First-principles data

Sc7O2N5 [C2/m], pH: 7.4 / a Pourbaix diagram (r²SCAN, with tabulated energies of ions and oxides) / ΔG_pbx (pH 7.4, 0.8 V) 1.82 eV/atom / atomic fraction lost to dissolution or gas evolution at pH 7.4 and 0.8 V (excluding O and H) 42 % / PBR based on oxygen-containing solid products (pH 7.4, 0.8 V) 1.3